{"formula": "In2PO5", "sg": "P-1", "case": "-1.5% biaxial strain in the (001) plane", "xc": "GGA-PBEsol", "lattice parameter along the a axis [Å]": 5.177, "unit-cell edge length b [Å]": 6.278, "unit cell dimension c [Å]": 6.862, "mass density [g/cm³]": 5.743, "⟨dNN⟩ [Å]": 1.766, "distance from oxygen to the closest atom in its first coordination shell [Å]": 1.533, "experimental value": "In2PO5 (P-1): a = 5.22, b = 6.322, c = 6.789 Å (crystal structure determination, on the paper's own axes)"}
{"formula": "cubic perovskite BaGeO3", "sg": "Pm-3m", "case": "started as C2/m", "xc": "HSE", "computed band gap [eV]": 0.87}
{"formula": "Ca2TiMnO6", "sg": "P4/mmm", "xc": "PET-OMat-S (machine-learned potential)", "remark": "not the ground state", "elastic constant C44 [GPa]": 92.10}
{"formula": "Ge3Sn", "sg": "P-3m1, #164", "xc": "GGA-PBEsol", "remark": "without LO-TO splitting", "highest Γ-point phonon frequency [1/cm]": 274}
{"formula": "hafnium ruthenium nitride (Hf3RuN4)", "sg": "R-3m, #166", "xc": "GGA-PBE", "computed band gap [eV]": 0.00}
{"formula": "perovskite-type RbNbO3", "sg": "Amm2, #38", "xc": "PBE0", "computed band gap [eV]": 4.27}
{"formula": "tantalum tungsten silicide (TaW3Si8)", "sg": "I4/mmm, #139", "case": "uniaxial strain ε = +1% along [001]", "xc": "GGA-PBE", "mean atomic volume [Å3/atom]": 14.0}
{"formula": "orthorhombic BaF2", "xc": "HSE06@PBE", "computed band gap [eV]": 9.35, "experimental value": "BaF2 (Fm-3m): band gap 10.6 eV (probably a direct gap, at 298 K, by two-photon absorption)"}
{"formula": "ZnBeSeTe", "sg": "P3m1, #156", "xc": "MACE-MPA-0 (machine-learned potential)", "elastic constant C44 [GPa]": 22.91, "Poisson's ratio (Hill)": 0.284, "longitudinal wave velocity of the polycrystalline aggregate [km s⁻¹]": 4.466, "polycrystalline transverse sound velocity [km s⁻¹]": 2.452, "elastic-constant Debye temperature TD [K]": 284.7}
{"formula": "GeSb", "sg": "P4/mmm, #123", "xc": "LDA (VWN)", "DOS at the Fermi level [states/eV per atom]": 0.528, "⟨vF⟩ [10⁵ m/s]": 11.72}
{"formula": "TaWMo2Se8", "sg": "Pmm2", "case": "+3% biaxial strain in the (010) plane, other dimensions held", "xc": "PBE+D3(BJ)", "remark": "doubtful", "N(E) within ~0.4 eV of EF [states/eV per atom]": 0.261}
{"formula": "indium gallium aluminum nitride (InGa2Al2N5)", "sg": "R3m, #160", "xc": "GGA-PBEsol", "lattice parameter along the a axis [Å]": 3.208, "unit cell dimension c [Å]": 39.67, "mass density [g/cm³]": 5.330, "⟨dNN⟩ [Å]": 1.932, "distance from aluminum to the closest atom in its first coordination shell [Å]": 1.862, "distance from Al to its farthest first-shell neighbor [Å]": 1.942}